Computed values

compound; space group; case; theory; theoretical energy gap [eV]; experiment
ordered HgCl0.5I0.5; No. 107; +3% [110] uniaxial strain, lateral dimensions fixed; HSE06@PBE; 2.63; -
ordered In0.75Ga0.25Te0.25Se0.75; No. 6; biaxial ε_∥ = -1.5%, (001) plane; PBE0@PBE; 1.85; -
HfZrO4; P-4m2; on the lattice of HfTiO4; r2SCAN meta-GGA; 4.89; -
AlGaInP3; No. 20; -; r2SCAN+SOC; 1.83; -
In2Ga5P2Sb5; Cm; -; PBE+D3; 0.00; -
AgI2Tl; No. 140; -; LDA (VWN); 1.19; -
O2Sc2Se; No. 139; -; GW (G0W0@PBE); 2.57; -
O9Pb3Ti2Zr; No. 99; -; HSE06 hybrid DFT; 3.14; -
In2GaAl3S9; -; sheet; DFT (PBE); 1.77; -
ordered AlP0.75As0.25; No. 160; uniaxial strain ∥ [1-100]: -3%; DFT (PBE); 0.98; -
C2PbSi; No. 186; -; B3LYP; 2.16; -
PbFCl-type OSZr; -; -; r2SCAN meta-GGA; 1.19; -
Al6CoCu4Ir; No. 10; P = 4 GPa; DFT (PBE); 0.00; -
4H-Ge; -; biaxial ε_∥ = -2%, (0001) plane; HSE06 hybrid DFT; 0.58; -
ordered NaTa0.5Nb0.5O3; No. 38; uniaxial strain ∥ [010]: +0.8%; HSE06@PBE; 4.13; -
zinc-blende InP; -; -; GW (G0W0@PBE); 1.10; band gap = 1.35 eV (cubic (-43m))
AlCsSeTe; No. 69; uniaxial strain ∥ [010]: +1.5%; optB88-vdW; 2.16; -
rhombohedral LaGaO3; R-3c; +0.75% biaxial strain in the (0001) plane; r2SCAN meta-GGA; 4.33; unstrained LaGaO3 (Pnma): band gap = 4.4 eV
hexagonal GaTe; P63/mmc; -; HSE06+D3(BJ); 0.73; GaTe (P63/mmc): smallest direct gap = 1.45 eV (film, optical transmission)
ordered Ge0.5Si0.5O2; No. 82; -; GW (G0W0@PBE); 7.89; -
CSSb2; No. 194; -; DFT (PBEsol); 0.00; -
AuCu3Sn4; No. 10; biaxial ε_∥ = +0.5%, (001) plane; WC; 0.00; -
Ba2Au3Sb3O8; R32; -; PBE+rVV10L; 0.00; -
ordered ZnS0.5Se0.5; No. 31; -; HSE06@PBE; 2.71; -